First-principles data

formula	symmetry	case	functional	remark	atomic volume [Å³ per atom]	expt.
ordered Cd<sub>0.5</sub>Zn<sub>0.5</sub>MoO<sub>4</sub>	P2	+1.6% isotropic strain within the (100) plane	PET-OMat-S (machine-learned potential)	-	12.5	-
P1 Ta1	P-6m2	-0.75% isotropic strain within the (11-20) plane	DFT-r2SCAN	-	15.7	-
ordered SrHf<sub>0.5</sub>Zr<sub>0.5</sub>O<sub>3</sub>	P4/m	-	SevenNet-l3i5 (machine-learned potential)	-	14.2	-
ilmenite-type LiTaO<sub>3</sub>	-	-	DFT-PBE	-	11.6	LiTaO3 (R3c): volume = 10.57 Å³/atom (293 K, diffraction)
ordered HfSn<sub>0.25</sub>Ge<sub>0.25</sub>Si<sub>0.5</sub>O<sub>4</sub>	P-4m2	+1.5% isotropic strain within the (001) plane	DFT-PBE	-	12.0	-
Ce1 Cu1 O4 Sr1	I4mm	-	DFT-PBE	-	13.3	-
In2 Ni1 S4	Fd-3m	-0.75% uniaxial strain parallel to [111]	DFT-PBEsol	-	19.9	-
Li1 O4 P1 Zn1	I-4	-1% uniaxial strain parallel to [001]	PET-OMat-S (machine-learned potential)	-	12.3	unstrained Li1 O4 P1 Zn1 (Cc): volume = 12.02 Å³/atom (diffraction)
LaCoO3	Imma	-1.5% biaxial strain in the (010) plane	CHGNet 0.3.0 (machine-learned potential)	-	11.7	unstrained LaCoO3 (Pm-3m): volume = 11.15 Å³/atom (diffraction)
TiSi6C7	R3m	-	GFN1-xTB (tight binding)	-	11.3	-
cotunnite-type BaH<sub>2</sub>	-	-	SevenNet-l3i5+D3(BJ) (machine-learned potential)	-	18.1	volume = 18.54 Å³/atom (diffraction)
HfSi3O8	C2	-	SevenNet-l3i5 (machine-learned potential)	-	18.4	-
ordered Se<sub>1.5</sub>S<sub>5.5</sub>As	P-1	+1.6% uniaxial strain parallel to [001]	PBE+D3(BJ)	-	22.7	-
Ag2 Ge1 Pb1 S4	C2/m	-	DFT-PBEsol	-	19.6	-
Ge1 Si5	I-4m2	under 1 GPa pressure	MACE-MPA-0 (machine-learned potential)	-	20.6	-
Ge1 Si2	P-3m1	-	GFN1-xTB (tight binding)	-	22.6	-
As4 Au4 Co4 La1 Y1	Pm	+2% uniaxial strain parallel to [100]	MACE-MPA-0 (machine-learned potential)	-	17.4	-
TaIrS4	Pmn21	+1.6% biaxial strain in the (001) plane	PET-MAD-S 1.6+D3(BJ) (machine-learned potential)	-	19.9	-
Ta2NbN3	P-62m	-	DFT-PBE	-	11.5	-
cubic SrSnO<sub>3</sub>	Pm-3m	-	DFT (LDA)	-	13.0	SrSnO3 (Pnma): volume = 13.13 Å³/atom (diffraction)
Ge1 S1 Se1	P3m1	-	DFT (LDA)	-	20.0	-
GaF3	R-3c	-	DFT-r2SCAN	-	11.5	volume = 11.77 Å³/atom (293 K, diffraction)
chalcostibite-type CuSbSe<sub>2</sub>	-	-1.5% isotropic strain within the (001) plane	DFT-PBE	-	24.2	-
Al4 Cu2 Ni1 Pt1	Pmmm	-	MACE-MPA-0 (machine-learned potential)	doubtful: it relaxed to a cell whose proportions differ from the given one's by over 8%	13.3	-